First-principles data

Formula  Symmetry  Case  Theory  Remark  Result  measured
Ni2GeSi  Pmc21  on the lattice of Pt2GeSi  WC  -  density of states N(E) averaged over approximately E_F ± 0.2 eV 0.410 states/eV per atom  -
wurtzite CdTe  No. 186  (0001) in-plane biaxial strain of -3%  r²SCAN  -  directional harmonic mean hole mass ⟨1/m_h*⟩⁻¹ 0.238 m_0  unstrained CdTe (zincblende, F-43m): hole mass 0.66 m_e
Mo2WNbS8  No. 187  -  GFN1-xTB (tight binding)  -  V/N 17 A^3/atom  -
tetragonal BiOBr  No. 129  -  LDA  -  V/N 20 A^3/atom  volume 20.64 Å³/atom (diffraction)
MoWTaP3  No. 38  -  PET-OMat-S (machine-learned potential)  -  ΔE_f -0.7 eV atom⁻¹  -
TiSe  No. 194  (0001) in-plane biaxial strain of +2.4%, no out-of-plane cell relaxation  GGA-PBEsol  -  mean distance to the closest neighbouring atom 2.606 Å; distance from titanium to the closest atom in its first coordination shell 2.606 Å; maximum distance from Ti to its first-shell neighbors 2.606 Å  -
anduoite (RuAs2)  -  uniaxially strained by -1.5% along [010]  r²SCAN  -  calculated lowest direct bandgap 0.940 eV  -
MoSeTe  R3m  -  GW (G0W0 from PBE)  -  calculated lowest direct bandgap 1.621 eV  -
AlTh  No. 63  uniaxially strained by +3.6% along [100], zero transverse strain  GGA-PBEsol  without LO-TO splitting  maximum zone-center phonon frequency (no LO-TO splitting) 334 cm-1  -
epsilon-FeSi  No. 198  (111) in-plane biaxial strain of -1%  r²SCAN  -  lattice parameter a 4.383 Å; D_calc 6.621 g/cc; mean distance to the closest neighbouring atom 2.248 Å; distance from iron to the closest atom in its first coordination shell 2.243 Å; maximum distance from Fe to its first-shell neighbors 2.712 Å; out-of-plane strain ε_⊥ for the (111) orientation 0.537 %  unstrained FeSi (P213): a = 4.482 Å; unstrained FeSi (cubic, P213): density 6.09 g/cm³ (theoretical density)
Ga4PN3  No. 215  -  LDA  -  D_calc 5.634 g/cc; mean distance to the closest neighbouring atom 2.013 Å; lattice parameter a 4.698 Å; ⟨d_NN⟩ (Ga site, 4-fold coordination) 2.039 Å  -
Ga5InTe6  -  2D sheet, in-plane strain: -2.4%, biaxial  PBE0@PBE  -  calculated band-gap energy 2.7 eV  -
fluorite-type Al2Cu  Fm-3m  -1.5% biaxial strain in the (001) plane  GGA-PBE  -  density of states N(E) averaged over approximately E_F ± 0.2 eV 0.284 states/eV per atom; mean Fermi velocity ⟨v_F⟩ 11.24 10⁵ m/s; strain energy per atom 3.898 meV per atom; average of the two in-plane principal stresses (tension taken as positive) -2.586 GPa  -
Ge9C  No. 8  (010) in-plane biaxial strain of +1.5%  GFN1-xTB (tight binding)  -  V/N 22 A^3/atom  -
CuNi  No. 129  -  GGA-PBE  -  density of states N(E) averaged over approximately E_F ± 0.2 eV 1.064 states/eV per atom; mean Fermi velocity ⟨v_F⟩ 2.677 10⁵ m/s; near-E_F spin polarization -57.74 %; maximum atom-resolved spin moment 0.406 Bohr magnetons  -
BiAsTe2  No. 156  -  PBE+D3(BJ)  -  D_calc 7.563 g/cc; mean distance to the closest neighbouring atom 2.944 Å; lattice parameter a 4.215 Å; lattice parameter c 23.08 Å; average first-shell bond length around the Te site 3.060 Å  -
SnZrSrBaO6  No. 216  (001) in-plane biaxial strain of +1.6%  rigid-ion Morse (force field)  -  V/N 14 A^3/atom  -
Cd2PI  No. 156  uniaxially strained by +1% along [11-20]  LDA  -  strain energy per atom 0.425 meV per atom; tension-positive uniaxial stress 0.465 GPa  -
RuTiO4  No. 113  (100) in-plane biaxial strain of -0.5%  TPSS  -  density of states N(E) averaged over approximately E_F ± 0.4 eV 0.496 states/eV per atom  -
ordered Sc0.5In0.5N  No. 166  -  GGA-PBEsol  -  electron band mass 0.70 m_0  -
Na5NiSO2  P4/mmm  -  LDA  doubtful: the average over energy may be far from the value at the Fermi level itself, and can even change the other way  density of states N(E) averaged over approximately E_F ± 0.2 eV 0.611 states/eV per atom  -
antiperovskite ZnFe3C  -  -  PW91  -  density of states N(E) averaged over approximately E_F ± 0.2 eV 0.686 states/eV per atom; near-E_F spin polarization -68.35 %; maximum atom-resolved spin moment 1.395 Bohr magnetons  -
ordered Si0.5Ge0.5  No. 194  -  MS2  doubtful: it includes the strain energy of another functional's geometry  E − E(Cm) 433.4 meV per atom  -
GaSe  -  2D sheet  LDA  -  ionization potential 5.8 eV  -
ordered Cd0.25Zn0.75O  No. 8  -  MACE-MPA-0 (machine-learned potential)  -  arithmetic mean of the Voigt and Reuss shear moduli 31.17 GPa; Hill Young's modulus E_H 85.68 GPa; VRH Poisson's ratio 0.374; polycrystalline longitudinal sound velocity 5.195 km s⁻¹; transverse elastic wave velocity in the polycrystal 2.329 km s⁻¹; Debye temperature from elastic constants 328.9 K  -
ScGaO3  P63/mmc  +2% biaxial strain in the (0001) plane  PET-OMat-S (machine-learned potential)  -  strain energy per atom 7.340 meV per atom; average of the two in-plane principal stresses (tension taken as positive) 4.933 GPa  -
ZnSiO3  C2/m  -1.6% biaxial strain in the (010) plane  GGA-PBE  -  calculated band-gap energy 2.9 eV  -
CrTiCN  No. 123  -  GGA-PBE  not the ground state  ΔE_f -0.7 eV atom⁻¹  -
Pd  -  -  optB88-vdW  -  density of states N(E) averaged over approximately E_F ± 0.2 eV 2.228 states/eV per atom; mean Fermi velocity ⟨v_F⟩ 2.701 10⁵ m/s  -
ordered W0.25Mo0.75S1.5Se0.5  No. 187  -  PET-OMat-S+D3(BJ) (machine-learned potential)  -  elastic stiffness c44 15.15 GPa; VRH Poisson's ratio 0.240  -
ordered TiS1.5Se0.5  No. 156  -  PBE+D3(BJ)  doubtful  density of states N(E) averaged over approximately E_F ± 0.2 eV 0.301 states/eV per atom  -
tetragonal MoO2  -  -  GGA-PBE  -  calculated band-gap energy 0.0 eV  -